DFT results

| Compound | Space group | expt. | Theory | Volume per atom [Å³/atom] |
|---|---|---|---|---|
| YNb2O3 | P-1 | - | r2SCAN meta-GGA | 14 |
| monoclinic Ti2NaKTe4 | P2/c, No. 13 | - | r2SCAN meta-GGA | 29 |
| tetragonal FeTe | I-4m2, No. 119 | FeTe (P63/mmc): volume = 17.67 Å³/atom (diffraction) | r2SCAN meta-GGA | 28 |
| rhombohedral ZnMg2O3 | R3m, No. 160 | - | r2SCANh | 12 |
| hexagonal CmB2 | P6/mmm, No. 191 | - | r2SCAN meta-GGA | 12 |
| tetragonal GaInCu2Se4 | I-4, No. 82 | - | r2SCAN meta-GGA | 23 |
| monoclinic Sc2MgS4 | C2/m, No. 12 | Sc2MgS4 (Fd-3m): volume = 21.43 Å³/atom (diffraction) | r2SCAN meta-GGA | 19 |
| triclinic Al3C | P1, No. 1 | - | r2SCAN meta-GGA | 14 |